Q: What does PBEsol give for tetragonal FeNi₂MgN (P4/mmm)?
A: The magnetic moment is 0.22 μ_B/atom.

Task: estimate the r2SCAN result for open-framework silicon (Si24).
Answer: unit-cell parameter a 3.832 Å, lattice parameter b 10.72 Å, length of lattice vector c 12.69 Å, density ρ 2.149 g/cm^3 and mean nearest-neighbour distance 2.343 Å
In the lab, it shows a = 3.818, b = 10.692, c = 12.637 Å (powder X-ray diffraction, on the paper's own axes) and a density of 2.163 g/cm³ (Si24).

Task: estimate the LDA result for tetragonal Cs₂HgGeSe₄ (I4̄2m) (-1.2% [110] uniaxial strain).
Answer: strain energy E_s 0.236 meV/atom and uniaxial stress σ (positive in tension) -0.198 GPa

Task: estimate the PBEsol result for monoclinic Ag₃SnF₇ (Cm) (pressure: 4 GPa) (remark: without LO-TO splitting).
Answer: highest optical phonon frequency at Γ 523 cm^-1

Task: estimate the HSE06+D3(BJ) result for rhombohedral YZnNS (R3̄m).
Answer: calculated band gap E_g 1.93 eV

Task: estimate the DD-r2SCANH result for solid hydrogen peroxide (HO).
Answer: calculated lowest direct bandgap 10.50 eV

Q: What does PBEsol give for Ti2TaNi (P4/mmm) (on the lattice of Ti2MoNi)?
A: The mean density of states in a window of roughly ±0.2 eV centred on E_F is 1.085 states/eV per atom and the mean Fermi speed is 3.426 10⁵ m/s.

Task: estimate the LDA result for Ca2ZnNi2 (Immm).
Answer: formation energy from the elements -0.23 eV atom⁻¹

Q: What does r2SCAN+SOC give for monoclinic Nb₆C₂ON₃ (Cm) (ε_biax = -1.2% in the (001) plane)?
A: The mean density of states in a window of roughly ±0.4 eV centred on E_F is 0.147 states/eV per atom, the strain energy E_s is 5.928 meV/atom and the mean in-plane stress σ_∥ (positive = tensile) is -6.918 GPa.

Task: estimate the r2SCAN result for BaMg2Au2 (I4/mmm).
Answer: V/N 25.2 Å³/atom

Q: What does r2SCAN give for trigonal InAlWO₆ (P3̄1c)?
A: The V/N is 11.0 Å³/atom.

Q: What does PBEsol give for hexagonal TiSe (titanium monoselenide) (P6₃/mmc) (remark: without LO-TO splitting)?
A: The highest optical phonon frequency at Γ is 274 cm^-1.